Simulation summary

Crystal; Symmetry; System; Theory; Remark; Result; experiment
cubic perovskite TlNiF3; Pm-3m; -2% biaxial strain in the (110) plane; r2SCAN+rVV10; doubtful: the result may have an error that comes from the set-up or the analysis; highest spin magnetic moment among all atomic sites 1.731 μ_B; -
cubic Pu4SeS3; Pm-3m; +2.4% biaxial strain parallel to (001), zero out-of-plane strain; HSEsol; -; highest spin magnetic moment among all atomic sites 5.165 μ_B; -
triclinic C32H22CuN8O4S4; P1; at a pressure of 2 GPa; AK13; -; highest spin magnetic moment among all atomic sites 0.370 μ_B; -
rhombohedral VSrF6; R-3m; -; PBEsol; -; highest spin magnetic moment among all atomic sites 0.955 μ_B; -
tetragonal Nb2NiLaO7Cl; P4/mmm; -; r2SCAN-L; -; highest spin magnetic moment among all atomic sites 1.655 μ_B; -
monoclinic RuLa2LiO6; C2/m; under biaxial strain of -3.6% in the (001) plane; PBEsol; -; "highest spin magnetic moment among all atomic sites 1.399 μ_B; elastic strain energy 23.70 meV/atom; mean biaxial stress (tension positive) -9.273 GPa"; unstrained RuLa2LiO6 (P21/c): ordered moment 2.2 μB (for Ru, give or take 0.2, by neutron diffraction)
CoSnBr6; R-3; -; vdW-DF-cx; -; highest spin magnetic moment among all atomic sites 2.325 μ_B; -
cubic AlFeRu2; Fm-3m; ferromagnetic alignment; LDA; -; highest spin magnetic moment among all atomic sites 2.394 μ_B; -
triclinic C6H8Cl6Cu2N4; P-1; -; SOGGA11; not the ground state; highest spin magnetic moment among all atomic sites 0.535 μ_B; -
rhombohedral SnB2MoO6; R-3; -; HSE06; -; highest spin magnetic moment among all atomic sites 1.717 μ_B; -
monoclinic VNiO4; P2/c; lattice parameters set to FeVO4 values; HSE06; -; highest spin magnetic moment among all atomic sites 1.339 μ_B; -
hexagonal CuGdO2; P63/mmc; -; HSE06; -; highest spin magnetic moment among all atomic sites 6.837 μ_B; -
orthorhombic NiLu2O4; Fmmm; -; PBEsol+SOC; -; "highest spin magnetic moment among all atomic sites 1.149 μ_B; largest single-atom μ_orb (magnitude) 0.065 μ_B"; -
rhombohedral HfCoF6; R-3; -; HSE06; -; highest spin magnetic moment among all atomic sites 2.794 μ_B; -
SrV2MoO8; C2/m; -; mTASK; -; highest spin magnetic moment among all atomic sites 1.572 μ_B; -
triclinic V2CuO6; P-1; +1% [001] uniaxial strain; PBEsol; -; "highest spin magnetic moment among all atomic sites 0.563 μ_B; elastic strain energy 0.220 meV/atom; uniaxial normal stress (compression negative) 0.560 GPa"; V2CuO6 (P-1): ordered moment 0.72 μB (for Cu, assuming one of two possible magnetic structures, extrapolated to 0 K, by neutron diffraction, on a powder)
FeO; P63/mmc; spins up-up-down; HSE06; doubtful: the cells may be in different spin or electronic states, so their differences needn't come from the stated change; highest spin magnetic moment among all atomic sites 3.619 μ_B; FeO (Fm-3m): ordered moment 4.03 μB (for Fe, for the composition Fe₀.₉₉O, at 8 K, by neutron diffraction, on a powder)
tetragonal AgErTe2; P-421m; at a pressure of 1 GPa; HSE06; -; highest spin magnetic moment among all atomic sites 2.997 μ_B; -
monoclinic CrSc3N4; P2/c; lattice parameters set to Sc3MoN4 values; HSE06; -; highest spin magnetic moment among all atomic sites 2.860 μ_B; -
rhombohedral CrCl3; -; -; MS2; -; highest spin magnetic moment among all atomic sites 2.871 μ_B; ordered moment 2.86 μB (single crystal, for Cr, 5.5 K, single-crystal neutron diffraction)
monoclinic Fe2Na6O5; Cm; -; r²SCAN; -; highest spin magnetic moment among all atomic sites 3.452 μ_B; -
rhombohedral RhCdF6; R-3; -; r²SCAN; -; highest spin magnetic moment among all atomic sites 0.741 μ_B; -
cubic Al4CuZnO8; F-43m; at a pressure of 8 GPa; N12-SX; -; highest spin magnetic moment among all atomic sites 0.643 μ_B; -
trigonal Sn3VSe8; P-3m1; -; HSE06+D3(BJ); -; highest spin magnetic moment among all atomic sites 1.465 μ_B; -